DFT results

V$_4$Mo$_3$Ru$_2$ [P-3m1] / PET-OMAD-S (machine-learned potential) / bulk modulus: 241 GPa
HfAg$_3$ [P4/nmm] / OFR2 (remark: doubtful: it includes the strain energy of another functional's geometry) / formation energy: -0.02 eV/atom
C$_2$N$_2$S$_3$ [Pnma], lattice fixed to that of C$_2$N$_2$Se$_3$ / HSE06+D3(BJ) / calculated band gap: 3.87 eV
rosiaite-type NiSb$_2$O$_6$ [P-31m], under 1.5 GPa / DFT-r2SCAN / lattice constant a: 5.161 Å / lattice constant c: 4.393 Å / density: 6.525 g/cm³ / mean distance to the nearest neighbour: 2.004 Å / shortest distance from Ni to its first shell of neighbours: 2.126 Å / longest distance from Ni to its first shell of neighbours: 2.126 Å; vs measured: NiSb2O6 (P-31m) at ambient pressure: a = 5.076, c = 4.533 Å (powder XRD)